Calculated properties

Q: What does HSEsol give for Cd<sub>2</sub>HgMg<sub>2</sub>S<sub>5</sub> in I-4m2 (at 1.5 GPa)?
A: The theoretical smallest direct gap is 2.075 eV.

Q: What does B3PW91 give for LiNaCsAs in R3m?
A: The theoretical smallest direct gap is 1.029 eV.

Task: estimate the optB88-vdW result for Pd<sub>2</sub>CsH in Fd-3m.
Answer: theoretical smallest direct gap 1.227 eV

Task: estimate the GW (G₀W₀@HSE06) result for Al3GaO4 in P1 (+2.4% uniaxial strain along [001]).
Answer: theoretical smallest direct gap 4.830 eV

Task: estimate the MS1 result for CsN3 in P4/mmm.
Answer: theoretical smallest direct gap 4.262 eV

Task: estimate the SOGGA result for CS<sub>2</sub> in Cmce (at 3 GPa).
Answer: theoretical smallest direct gap 2.468 eV

Task: estimate the PBEsol result for CdGeN<sub>2</sub> in I-42d (-0.8% (001) biaxial strain).
Answer: theoretical smallest direct gap 0.855 eV

Q: What does HSE06 give for In<sub>2</sub>SeCl<sub>4</sub> in I4/mmm?
A: The theoretical smallest direct gap is 2.729 eV.

Q: What does HSE06 give for InGaAlSb3 in Cmc21?
A: The theoretical smallest direct gap is 0.914 eV.

Task: estimate the TASK result for Al<sub>4</sub>As<sub>3</sub>Sb in Pmm2 (at 1.5 GPa).
Answer: theoretical smallest direct gap 1.775 eV

Task: estimate the SCAN result for BaTiAs2O8 in P-3.
Answer: theoretical smallest direct gap 3.503 eV

Q: What does r2SCAN give for Zn<sub>2</sub>HgCd<sub>3</sub>Te<sub>6</sub> in P3m1?
A: The theoretical smallest direct gap is 0.676 eV.

Q: What does GW (G₀W₀@r2SCAN) give for BiLaNa<sub>2</sub>TeS<sub>3</sub> in Pm?
A: The theoretical smallest direct gap is 2.953 eV.

Q: What does optB86b-vdW give for ZnCd<sub>2</sub>MgO<sub>4</sub> in R3m (shear strain of +5.4% between the [0001] and [11-20] directions)?
A: The theoretical smallest direct gap is 0.232 eV.

Q: What does HSE06 give for AlGaCu<sub>2</sub>Se<sub>4</sub> in I-4?
A: The theoretical smallest direct gap is 1.790 eV.

Task: estimate the PBEsol result for Ga<sub>2</sub>BaTe<sub>4</sub> in Cccm.
Answer: theoretical smallest direct gap 0.523 eV

Q: What does HISS give for AcAgOSe in P4/nmm (+1% biaxial strain in the (110) plane)?
A: The theoretical smallest direct gap is 2.360 eV.

Task: estimate the GLLB-SC result for Mg<sub>2</sub>BaAs<sub>2</sub> in P-3m1 (in the unit cell of BaMg<sub>2</sub>P<sub>2</sub>).
Answer: theoretical smallest direct gap 2.793 eV

Q: What does evGW@r2SCAN give for CaSrBa<sub>2</sub>S<sub>4</sub> in P2/m?
A: The theoretical smallest direct gap is 4.181 eV.

Task: estimate the HSE06 result for TaInO<sub>4</sub> in C2/m (uniaxial [010] strain of -0.75%).
Answer: theoretical smallest direct gap 5.753 eV, energy relative to the unstrained cell 0.590 meV/atom and uniaxial stress, positive in tension -1.786 GPa

Task: estimate the RS-DDH result for CsKWO2F4 in Cm.
Answer: theoretical smallest direct gap 6.787 eV

Task: estimate the DSH result for Mg2C3 in Pnnm.
Answer: theoretical smallest direct gap 4.061 eV

Task: estimate the BLYP result for MgZrIrAl in F-43m (on the lattice of MgZrIrIn).
Answer: theoretical smallest direct gap 1.056 eV

Q: What does PBEsol give for SrZrO2S in P4mm?
A: The theoretical smallest direct gap is 3.306 eV.

Q: What does r2SCAN give for polar orthorhombic ZrO<sub>2</sub>?
A: The theoretical smallest direct gap is 4.516 eV.
Experiment gives ZrO2 (monoclinic, P21/c) a smallest direct gap of 5.3 eV (electron energy loss spectroscopy).

Task: estimate the GW (G₀W₀@r2SCAN) result for ScInAl2N4 in C2/m (+0.8% biaxial strain in the (100) plane).
Answer: theoretical smallest direct gap 3.509 eV

Task: estimate the HSE06 result for AlGaAsSb in P3m1.
Answer: theoretical smallest direct gap 0.907 eV

Task: estimate the HSEsol result for TeO3 in R-3c (at 8 GPa).
Answer: theoretical smallest direct gap 3.300 eV

Q: What does mBEEF give for AgMgRbTe<sub>2</sub> in I-4m2?
A: The theoretical smallest direct gap is 2.156 eV.

Q: What does ωB97X give for BeNaP in P-6m2?
A: The theoretical smallest direct gap is 6.793 eV.

Task: estimate the HSE06 result for NaCaAlH6 in F-43m (on the lattice of NaSrAlH6).
Answer: theoretical smallest direct gap 3.192 eV

Task: estimate the HSE06 result for MgGeO<sub>3</sub> ilmenite.
Answer: theoretical smallest direct gap 5.905 eV
As measured, MgGeO3 (Pbca) has an optical gap of 5.68 eV (polycrystal, 295 K, diffuse reflectance).